Calculated properties

ZrTi3Si4 (Pm, monoclinic), Si-site Al (site 1 of 4), 12.5% Al by GGA-PBEsol -> a 5.092 angstrom, cell parameter along the b axis 3.678 angstrom, unit-cell edge length c 6.620 angstrom, mean distance between the dopant and its 9 nearest neighbours 2.654 angstrom, relative change in mean atomic volume 1.614 %
NaMgF3 (Pnma) by r2SCAN+rVV10 -> cell volume per atom 11.0 Å³/atom [expt.: volume = 11.21 Å³/atom (200 K, diffraction)]
Rb2MgZnF6 (P4/mmm, tetragonal) by PBE+D4 -> cell volume per atom 14.4 Å³/atom
In3GaSe4 (P3m1, trigonal), neutral Ga vacancy, 32-atom cell by LDA (remark: doubtful) -> net magnetic moment of the simulation cell (spin only) 0.000 μB, maximum site-projected spin moment 0.000 μB